First-principles data

DFT (LDA) predicts that SiSn (Pmma) (remark: doubtful) has a min. optical phonon freq. at Γ (imag. as negative) of -34.01 1/cm.

rev-vdW-DF2 gives WSnSe₄ (Pmn2₁) (at a pressure of 4 GPa) a maximum distance from Sn to its first-shell neighbors of 2.816 angstrom and a dilatation ΔV/V of -8.631 %.

As measured, AlTaO4 (C2/m) has a volume of 11.73 Å³/atom (diffraction). PET-OMat-S (machine-learned potential) gives AlTaO₄ (aluminum tantalate) (P-4m2) a V/N of 10.1 Å³ per atom.

DFT-r2SCAN gives Na2TaNbS6 (R3) a ΔE_f of -1.11 eV atom⁻¹.

Measurements on unstrained HgTe (F-43m) find a volume of 33.50 Å³/atom (diffraction). DFT-PBEsol predicts that wurtzite mercury telluride (+0.75% (11-20) biaxial strain) has a V/N of 35.9 Å³ per atom.

WC predicts that YNb₃C₃ (P-6m2) (-3% (0001) biaxial strain) has a DOS near E_F (about ±0.2 eV) of 0.526 states/eV per atom.

DFT-PBE gives YAlO₃ (yttrium orthoaluminate) (Imma) a calculated band gap E_g of 4.39 eV.

SevenNet-l3i5 (machine-learned potential) predicts that BaSc₂Si₂O₈ (P-3) has an elastic stiffness c44 of 19.40 GPa, a ν_VRH of 0.340, a longitudinal sound velocity v_l (polycrystalline) of 5.571 km/s, a polycrystalline shear wave velocity of 2.745 km/s and a Debye temperature Θ_D from the average sound velocity of 356.3 K.